DFT results

We ran DFT-r2SCAN on PbAlB2O5F [Pmn21] and found that its volume is 11.5 Å³ per atom. We ran DFT-PBE on witherite (BaCO3) [Pnma] and found that its volume is 16.1 Å³ per atom. In the lab, it shows a volume of 15.19 Å³/atom (diffraction). When BaEu2O5Pt [P4/mbm, No. 127] is calculated with DFT-r2SCAN, the volume is 14.7 Å³ per atom. Experimentally, BaEu2O5Pt (P-4b2) has a volume of 14.51 Å³/atom (diffraction). When K3LiO4Si [C2, No. 5] is calculated with DFT-r2SCAN, the volume is 15.9 Å³ per atom. When K3LiO4Si (P21/c) is measured, the volume is 15.41 Å³/atom (diffraction). We ran r²SCAN+rVV10 on C8P4S3 [Cm, No. 8] and found that its volume is 18.6 Å³ per atom. When CoF4Fe2O2 [P42/mnm, No. 136] is calculated with DFT-r2SCAN, the volume is 11.0 Å³ per atom. When EuNi2P2 [I4/mmm, No. 139] is calculated with DFT-r2SCAN, the volume is 14.6 Å³ per atom. Measurements on it find a volume of 14.68 Å³/atom (diffraction). When AsNiP [P21, No. 4] is calculated with DFT-r2SCAN, the volume is 14.7 Å³ per atom. We ran DFT-r2SCAN on SnV3N3 [R-3c] and found that its volume is 11.4 Å³ per atom. When Ni6Ge2P [P-6] is calculated with DFT-r2SCAN, the volume is 11.6 Å³ per atom. We ran DFT-PBE on La2Sb3 [I-43d] and found that its volume is 34.0 Å³ per atom. When BaS2Zn [Cmc21, No. 36] is calculated with HSEsol, the volume is 24.1 Å³ per atom. We ran HSE06+D3 on I2LuO2Y [Pmma, No. 51] and found that its volume is 22.0 Å³ per atom. We ran r²SCAN+U on Co4Li5O9 [P-3m1, No. 164] and found that its volume is 8.1 Å³ per atom. We ran DFT-r2SCAN on Ga2Rh5Sn [Pbam, No. 55] and found that its volume is 14.6 Å³ per atom. When NiV5Se8 [P21/m] is calculated with DFT-PBEsol, the volume is 18.3 Å³ per atom. When CsMgNaO2 [C2/c, No. 15] is calculated with DFT-r2SCAN, the volume is 16.7 Å³ per atom. We ran r²SCAN+U on CuF6Ti [P-1, No. 2] and found that its volume is 12.7 Å³ per atom. We ran DFT-r2SCAN on Ag4F4K [C2/m, No. 12] (spin-unpolarized) and found that its volume is 15.9 Å³ per atom. When Cl7GaV2 [R-3, No. 148] is calculated with r²SCAN+rVV10, the volume is 23.6 Å³ per atom. When K2Sn4Sr [C2/c, No. 15] (spin-unpolarized) is calculated with DFT-PBE, the volume is 43.1 Å³ per atom. When LiAu2CrF6 [Fm-3m] is calculated with r²SCAN+U, the volume is 11.9 Å³ per atom. When MoNiO6Pb2 [Fm-3m, No. 225] is calculated with r²SCAN+rVV10, the volume is 12.3 Å³ per atom. We ran r²SCAN+rVV10 on B2BeO4 [P2/c, No. 13] and found that its volume is 10.6 Å³ per atom.